Calculated properties

| Crystal | Space group | Case | Theory | Remark | Result | observed |
|---|---|---|---|---|---|---|
| Pb2AlNbO6 | P4/mmm | +0.5% biaxial strain in the (001) plane | PET-OMAD-S+D3(BJ) (machine-learned potential) | - | strain energy per atom 0.669 meV/atom; mean in-plane stress σ∥ (positive = tensile) 1.771 GPa | - |
| GeSi3 | Pmn2_1 | -1.5% biaxial strain in the (001) plane | Tersoff (force field) | - | lowest ω_opt(Γ) (< 0 if imaginary) 134.3 cm⁻¹ | - |
| LaBa2NbO6 | P4/mmm | - | DFT (PBE) | - | atomic volume 17 Å³ per atom | LaBa2NbO6 (C2/m): volume 15.61 Å³/atom (300 K, diffraction) |
| Li3NbS4 | P-43m | - | DFT (PBEsol) | - | polycrystalline Poisson's ratio ν (Hill average) 0.260; longitudinal sound velocity vl (polycrystalline) 3.303 km/s; transverse sound velocity vt of the polycrystalline aggregate 1.882 km/s; Debye temperature from elastic wave velocities 207.1 K | - |
| BaZrO2Se | P4/mmm | at 2.5 GPa | HSE06@PBE | - | calculated band-gap energy 2.9 eV | - |
| Sr3HfSnO7 | I4mm | +0.75% biaxial strain in the (001) plane | MACE-MPA-0 (machine-learned potential) | - | atomic volume 15 Å³ per atom | - |
| Ca4SnPbO8 | P2/m | -2% biaxial strain in the (100) plane | DFT (r2SCAN) | - | atomic volume 13 Å³ per atom | - |
| Fe6GaSn | P-6m2 | spins alternating (0001) planes | SCAN | doubtful: it includes the strain energy of another functional's geometry | energy relative to the ferromagnetically initialized state 242.8 meV per Fe atom | - |